| crystal | symmetry | functional | shear modulus [GPa] | Young's modulus [GPa] | Poisson ratio | density [g/cm³] | hydrostatic bulk modulus [GPa] | universal anisotropy index | expt. |
|---|---|---|---|---|---|---|---|---|---|
| Bi2MgS4 | C2/m | r2SCAN | 13.6 | 35.8 | 0.32 | 5.55 | 29.9 | 14 | - |
| half-Heusler ZrRuSb | - | r2SCAN | 49.4 | 133 | 0.35 | 8.29 | 148 | 0.15 | - |
| Mg2PdBi | P4/mmm | r2SCAN | 12.8 | 35.8 | 0.40 | 7.17 | 58.4 | 1.3 | - |
| La6SnP2Te3 | C2/m | r²SCAN+rVV10 | 34.8 | 88.0 | 0.27 | 6.04 | 62.5 | 1.7 | - |
| tin telluride | Cmcm | r²SCAN+rVV10 | 19.0 | 47.2 | 0.24 | 6.46 | 27.9 | 5.8 | SnTe (Fm-3m): shear modulus 19.7 GPa (ultrasonic pulse echo), Young's modulus 51.2 GPa (ultrasonic pulse echo), Poisson's ratio 0.3 (ultrasonic pulse echo), density 6.44 g/cm³; SnTe (cubic, Fm-3m): bulk modulus 43.3 GPa (single crystal, 250 K, from single-crystal elastic constants) |
| YTi2Si2 | I4/mmm | r2SCAN | 69.7 | 173 | 0.24 | 4.32 | 110 | 0.46 | - |
| AgPtPS2 | Cmc2_1 | r2SCAN | 34.2 | 93.0 | 0.36 | 7.19 | 109 | 1.8 | - |
| Hf4NbN5 | I4/m | r2SCAN | 161 | 406 | 0.26 | 12.7 | 287 | 0.70 | - |
| SrIr4In2Ge4 | I-42m | r2SCAN | 84.3 | 212 | 0.26 | 10.8 | 145 | 0.23 | - |
| RbK2Tl3Cl6 | C2/m | r²SCAN+rVV10 | 8.3 | 22.2 | 0.33 | 4.27 | 22.1 | 5.6 | - |
| Y4PtAl3 | Pmm2 | r2SCAN | 36.1 | 92.5 | 0.28 | 5.43 | 68.5 | 1.5 | - |
| BaHgS2 | Pmc2_1 | r²SCAN+rVV10 | 19.6 | 50.9 | 0.30 | 6.01 | 42.4 | 0.20 | density 5.92 g/cm³ (measured density) |
| SrAlSbO5 | C2/c | r2SCAN | 37.7 | 103 | 0.36 | 5.02 | 120 | 34 | - |
| SrMg3Ga | P21/m | r2SCAN | 23.7 | 57.8 | 0.22 | 2.90 | 34.6 | 0.61 | - |
| lithium carbonate | P6_3/mcm | r2SCAN | 45.8 | 116 | 0.27 | 2.54 | 81.0 | 5.2 | Li2CO3 (C2/c): density 2.111 g/cm³ (given as specific gravity), bulk modulus 31.5 GPa (powder, high-pressure neutron diffraction) |
| Zr2NbIr | P4/mmm | r2SCAN | 34.8 | 97.3 | 0.40 | 10.4 | 162 | 2.0 | - |